DFT results

When tungsten (W) is calculated with vdW-DF-cx, the D(E) averaged from about 0.2 eV below to about 0.2 eV above E_F is 0.464 states/eV per atom, the average band velocity magnitude at E_F is 8.280 10⁵ m/s, the G_VRH is 159.6 GPa, the Young's modulus E in the Hill approximation is 412.3 GPa, the elastic tensor component C11 is 551.0 GPa and the elastic tensor component C12 is 219.6 GPa. As measured, it has a shear modulus of 151.4 GPa (single crystal, 298 K, same in all directions), a Young's modulus of 411 GPa (fiber), a C11 of 501 GPa (cubic, single crystal, 293 K) and a C12 of 199 GPa (single crystal, 298 K).

We ran PBE+D3 on GaAl4BN6 [Cm] (at 9 GPa) and found that its effective mass of electrons is 0.38 m₀.

When Ge2BiInS5 [P3m1] is calculated with r2SCAN+rVV10+SOC, the V/N is 22.4 Å3/atom.

We ran revPBE+D3(BJ)-ATM on Ta3VO10 [Pm] (at 10 GPa) and found that its computed direct band gap is 1.763 eV.

When Ba3TaTi2O9 [Cmmm, orthorhombic] (+0.5% uniaxial strain along [001]) is calculated with SevenNet-l3i5 (machine-learned potential), the V/N is 13.6 Å3/atom.

When Y2RhZn [P4/mmm, tetragonal] (+3% biaxial strain in the (001) plane) is calculated with MACE-MPA-0 (machine-learned potential), the strain energy is 16.46 meV per atom and the ⟨σ_∥⟩ (tension positive) is 4.031 GPa.

We ran PET-MAD-S 1.6 (machine-learned potential) on Pt3PdGe2Si2 [Pm] and found that its V/N is 15.7 Å3/atom.

When BaAl2TiO6 [R32] is calculated with PBEsol, the ΔE_f is -2.79 eV atom⁻¹.

When CuInW2O8 [C2/c, monoclinic] (-1.2% biaxial strain in the (100) plane) is calculated with PBEsol, the V/N is 11.4 Å3/atom. Measurements on unstrained CuInW2O8 (C2/c) find a volume of 11.68 Å³/atom (diffraction).

We ran SevenNet-0 (machine-learned potential) on Tl2SnF6 [P-3m1, trigonal] and found that its ΔE_f is -2.24 eV atom⁻¹.

We ran r²SCAN on Pd3Au3Sn2 [Pmm2] and found that its V/N is 17.4 Å3/atom.

We ran PBEsol on rutile (titania) (-3% biaxial strain in the (001) plane) and found that its strain energy is 23.64 meV per atom and its ⟨σ_∥⟩ (tension positive) is -12.19 GPa.

We ran PBEsol on TiHfSi [P63/mmc] (+2.4% biaxial strain in the (0001) plane, other dimensions held) and found that its mean NN distance is 2.699 Å, its shortest bond length from Hf to its first coordination sphere is 2.787 Å and its largest Hf–ligand distance in the first coordination shell is 2.999 Å.

When SnWS4 [P-6m2, hexagonal] is calculated with PBE+rVV10L (remark: doubtful: it includes the strain energy of another functional's geometry), the ΔE_f is -0.43 eV atom⁻¹.

We ran PW91 on Mg2CdZnO4 [P4/mmm] (remark: without LO-TO splitting) and found that its highest-frequency Γ mode without LO–TO splitting is 549 1/cm.

When PrBC [I4mm, tetragonal] is calculated with PET-OMat-S (machine-learned potential), the V/N is 17.8 Å3/atom.

When WTiMo2Te8 [Pmm2] (+0.75% uniaxial strain along [100]) is calculated with optB88-vdW, the D(E) averaged from about 0.4 eV below to about 0.4 eV above E_F is 0.422 states/eV per atom.

We ran GFN1-xTB (tight binding) on In6P5N [P31m, trigonal] and found that its elastic tensor component C44 is 19.76 GPa, its ν_VRH is 0.334, its calculated Vickers hardness (empirical relation) is 3.759 GPa, its longitudinal wave velocity of the polycrystalline aggregate is 4.580 km s⁻¹, its polycrystalline transverse sound velocity is 2.287 km s⁻¹ and its θ_D^el is 261.5 K.

We ran HSE06@PBE on TeMoO6 [P4/mbm, tetragonal] (at 15 GPa) and found that its computed direct band gap is 2.410 eV.

We ran r²SCAN on tin monoselenide (SnSe) [P6_3/mmc, hexagonal] and found that its lowest zone-centre optic mode frequency (negative when imaginary) is -85.94 1/cm.

When Au3Cu3Sn2 [P-6m2, hexagonal] (+1% biaxial strain in the (0001) plane) is calculated with r2SCAN+SOC, the D(E) averaged from about 0.2 eV below to about 0.2 eV above E_F is 0.260 states/eV per atom.

We ran LDA on cinnabar mercuric telluride (remark: doubtful: it relaxed to a cell whose proportions differ from the given one's by over 8%) and found that its elastic tensor component C44 is 32.48 GPa, its ν_VRH is -0.392, its longitudinal wave velocity of the polycrystalline aggregate is 1.618 km s⁻¹, its polycrystalline transverse sound velocity is 1.295 km s⁻¹ and its θ_D^el is 137.0 K. In the lab, HgTe (F-43m) shows a Poisson's ratio of 0.344 (isotropic average of measured elastic constants) and a longitudinal speed of sound of 2.76 km/s (298 K). In the lab, HgTe (sphalerite, F-43m) shows a Debye temperature of 144 K (0 K).

We ran LDA on Li2ScAlO4 [P-3m1] and found that its computed band-gap energy is 3.38 eV.

We ran PET-OMat-S (machine-learned potential) on Hf2ZrMoN4 [P3m1, trigonal] and found that its ΔE_f is -1.16 eV atom⁻¹.